Calculated properties

Compound	Space group	Case	Theory	Remark	Result	expt.
scandium(III) telluride	R-3c, no. 167	-	OFR2	-	CBM effective mass 0.68 mₑ	-
SiGeN2O	P21, no. 4	-	r2SCAN	-	computed electronic band gap 4.47 eV	-
KRb3AuICl2	Pm	-	MACE-MPA-0+D3(BJ) (machine-learned potential)	-	formation energy from the elements -1.56 eV per atom	-
K-Pb-Sn-Bi compound K2PbSnBi2	P3m1, no. 156	-	HISS	-	average volume per atom 39.3 A^3/atom	-
Sr-Ca-Mg-Ga compound SrCaMgGa	F-43m, no. 216	-	OFR2	-	computed electronic band gap 0.00 eV	-
Cd2V2O7	C2/m	-	HSE06	-	computed electronic band gap 3.93 eV	-
Hf-Ag compound HfAg5	P4/mmm, no. 123	(001) biaxial strain, ε = +1%	mBEEF	-	average volume per atom 18.0 A^3/atom	-
palladium telluride (PdTe5)	P2/m, no. 10	-	HISS	-	computed electronic band gap 0.00 eV	-
MnF3	R-3c	on the lattice of CoF3	HSE06	-	max. atomic spin moment ms 3.891 Bohr magnetons	unstrained MnF3 (monoclinic, C2/c): ordered moment = 4 μB (for Mn, neutron diffraction)
K2LaTlI6	R3	-	r²SCAN+D3(BJ)-ATM	-	hole effective mass (harmonic mean over directions) 1.799 mₑ	-
Ni4AuPdRh2Ge4	I4mm, no. 107	-	HSE06	-	density of states within about 0.4 eV of the Fermi energy 0.181 states/eV per atom	-
GeGaSbSe	P3m1, no. 156	-	rVV10	-	average volume per atom 28.1 A^3/atom	-
Ca2BaSeO6	R-3, no. 148	-	r2SCAN	-	wavenumber of the lowest-lying optical phonon at the Brillouin zone centre (negative if imaginary) 90.20 cm-1; mean electronic dielectric constant ε∞ 3.558; n_avg (long-wavelength limit, mean over directions) 1.886; signed birefringence (nε − nω) -0.015	-
palladium indium antimonide (Pd9InSb2)	P-3m1, no. 164	cell parameters taken from Ni9InSb2	HSE06	-	computed electronic band gap 0.00 eV	-
Bi2Se2Te	Immm, no. 71	-	HSE06+D3(BJ)	-	average volume per atom 30.9 A^3/atom	Bi2Se2Te (R-3m): volume = 29.43 Å³/atom (diffraction)
Sc-Ag-Ga compound Sc2AgGa3	Pmm2, no. 25	-	r2SCAN	-	length of lattice vector a 3.236 Å; unit-cell parameter b 4.391 Å; cell parameter along the c axis 7.600 Å; ρ 6.257 g/cm^3; ⟨dNN⟩ 2.666 Å; average nearest-neighbor distance around Ag (CN = 3) 2.535 Å	-
ordered Ta0.5Nb0.5Sb	Pmm2, no. 25	-	HSE06	-	average volume per atom 20.8 A^3/atom	-
TiNiRu5	P4/mmm	-	PBEsol	without LO-TO splitting	highest Γ-point phonon frequency 305 cm-1	-
TiSi4TaC6	P3m1, no. 156	(10-10) biaxial strain, ε = +2.4%	N12	doubtful: the average over energy may be far from the value at the Fermi level itself, and can even change the other way	density of states within about 0.4 eV of the Fermi energy 0.192 states/eV per atom	-
Zn4Cd2SeTe5	P3m1, no. 156	-	PBEsol	-	wavenumber of the lowest-lying optical phonon at the Brillouin zone centre (negative if imaginary) 21.46 cm-1; average κL at room temperature 3.232 W/m·K; in-plane (⊥ c) lattice thermal conductivity at room temperature 3.534 W/m·K; isotropic average of the lattice thermal conductivity tensor at room temperature in the absence of isotopic disorder 3.286 W/m·K	-
ordered Sn0.5Ge0.5Se2	P-42c, no. 112	-	r2SCAN	-	CBM effective mass 0.19 mₑ	-
Nb2Ta2AsN3	Pmm2, no. 25	(001) biaxial strain, ε = -0.8%	r2SCAN	-	longest N bond length in the first coordination shell 2.313 Å; out-of-plane strain normal to (001) 0.531 %	-
InGaSe2I2	Cm	-0.75% biaxial strain in the (010) plane	PET-OMat-S+D3(BJ) (machine-learned potential)	-	wavenumber of the lowest-lying optical phonon at the Brillouin zone centre (negative if imaginary) 26.89 cm-1	-
magnesium zinc oxide (Mg5ZnO6)	P-6m2, no. 187	at p = 8 GPa	LDA	-	computed minimum direct band gap 3.276 eV	-